Simulation summary

DFT-r2SCAN gives LaRh2P (space group Cmmm) an average volume per atom of 18.4 Å³/atom.
DFT-r2SCAN predicts that La3Ni2Ge2 (space group Immm) has an average volume per atom of 23.7 Å³/atom.
In experiments on Ni2TiSn (Fm-3m), the volume is 14.11 Å³/atom (diffraction). DFT-r2SCAN gives Ni2TiSn (space group Cmcm) an average volume per atom of 14.3 Å³/atom.
r2SCAN+rVV10 predicts that Rb2CuHgBr5 (space group Cmc21) has an average volume per atom of 31.4 Å³/atom.
DFT-r2SCAN predicts that NiRh4 (space group R-3m) has an average volume per atom of 13.2 Å³/atom.
DFT-r2SCAN predicts that TiMn4Co10Ga5 (space group R-3m) has an average volume per atom of 11.7 Å³/atom.
r2SCAN+rVV10 predicts that HgTlAt (space group P4/nmm) has an average volume per atom of 35.8 Å³/atom.
In the lab, Zn3P2S8 (P-4n2) shows a volume of 21.31 Å³/atom (diffraction). DFT-r2SCAN predicts that Zn3P2S8 (space group P-3m1) has an average volume per atom of 21.7 Å³/atom.